compound	symmetry	system	method	remark	calculated band gap [eV]	measured
Sn₂TeS₂Se	#8	2D sheet, 1 layer	PBE+D3(BJ)	-	0.00	-
monoclinic Cu2GeS3	Cc	(010) surface, 5.6 Å film	r²SCAN	doubtful: the gap is so narrow that the bands may be crossed or inverted	0.06	bulk Cu2GeS3 (Cc): band gap = 1.59 eV (exciton photoluminescence)
SnIn₃	#139	-	PBEsol	-	0.00	-
WMo3	P2/m	-	TPSS	-	0.00	-
ZrO₂ (010) surface	#62	5.1 Å film	PBE0@PBE	-	5.99	bulk ZrO2 (phase not stated): band gap = 5.8 eV
RuFeBi₂O₆	#146	-	PBEsol	-	0.00	-
Mo₃WTe₆S₂	#6	-	HSE06@PBE	-	1.07	-
Zn₆P₃ICl₂	-	2D sheet	HSE06@PBE	-	1.41	-
Ba₂GeSe₂Te₂	#11	-	HSE06@PBE	-	1.55	-
1T-PdTe₂ (10-10) surface	-	7.1 Å film	RPBE	-	0.00	bulk PdTe2 (P-3m1): band gap = 0 eV (a metal, no gap)
orthorhombic ZnGeN₂ (100) surface	-	10.9 Å film	PBEsol	-	1.13	bulk ZnGeN2 (orthorhombic, Pna21): band gap = 3.3 eV (direct)
NbTa₂C₃ (10-10) surface	#164	13.7 Å film	r²SCAN	-	0.00	-
In (001) surface	#139	14.0 Å film	LDA (VWN)+SOC	-	0.00	bulk In (I4/mmm): band gap = 0 eV (a metal, no gap)
Cs2Ga2Br3Cl3	Fmm2	(110) surface, 11.3 Å film	r²SCAN	-	1.08	-
Al₅N₂P₂As (11-20) surface	#160	3.6 Å film	RPBE	-	1.84	-
3R-MoS2	R3m	sheet, 4 layers	PBEsol	-	0.83	-